Compound, Space group, System, Method, V/N [A^3/atom], experiment
In2Ga6TeSe7, P3m1, -, PET-OMAD-S+D3(BJ) (machine-learned potential), 25, -
ordered ZnS0.5Se0.5, "P3m1, no. 156", -, LDA, 20, -
In3AlN3As, Pm, -, PET-OMat-S (machine-learned potential), 18, -
SnSi2, "P-3m1, no. 164", -, PBEsol, 24, -
Pt5AgCu3Al3, "P2/m, no. 10", (100)-plane biaxial strain: -2%, PBEsol, 14, -
ordered Ta0.5Nb0.5N, "P3m1, no. 156", at 2.5 GPa, PET-OMat-S (machine-learned potential), 13, -
Si6CGe5, "P3m1, no. 156", (0001)-plane biaxial strain: +1.6%, PET-OMat-S (machine-learned potential), 20, -
ZrNi2, Fd-3m, -, RPBE, 15, volume = 13.78 Å³/atom (diffraction)
GeBiSbSe4, Cm, -, optB88-vdW, 28, -
tetra-auricupride (AuCu), -, -, PBE, 15, volume = 14.39 Å³/atom (diffraction)
Hf4PdGe8, "Pmm2, no. 25", at 5 GPa, PBEsol, 17, -
GaAl2P3, "P3m1, no. 156", -, PET-MAD-S 1.6 (machine-learned potential), 20, -
Li5Ag3CrO6, "P63cm, no. 185", -, PBE+U, 12, -
wurtzite indium(III) nitride, -, -, SevenNet-0 (machine-learned potential), 16, volume = 15.39 Å³/atom (diffraction)
Ge2SnTiO6, "P4/mmm, no. 123", -, PBEsol, 12, -
Cd3Zn2S4Se, "R3m, no. 160", -, PBE, 24, -
LaOH, Fddd, at 12 GPa, PET-MAD-S 1.6 (machine-learned potential), 15, -
Sc2InAlN4, "R3m, no. 160", (0001)-plane biaxial strain: +1%, PET-MAD-S 1.6 (machine-learned potential), 11, -
spinel trisilicon tetranitride, -, at 15 GPa, r2SCAN, 8, "Si3N4 (P63/m) at ambient pressure: volume = 10.39 Å³/atom (150 K, diffraction)"
NaBiRu2O6, "P4mm, no. 99", -, PBE, 13, -
baddeleyite titania, -, -, r2SCAN+rVV10, 10, volume = 8.68 Å³/atom (diffraction)
rock-salt yttrium monoantimonide, "Fm-3m, no. 225", -, r2SCAN, 30, volume = 29.28 Å³/atom (diffraction)
WRuIrCo, Pmmm, -1.5% uniaxial strain along [100], PBEsol, 13, -
Fe5SiC2, "Fmm2, no. 42", -, PBE, 9, -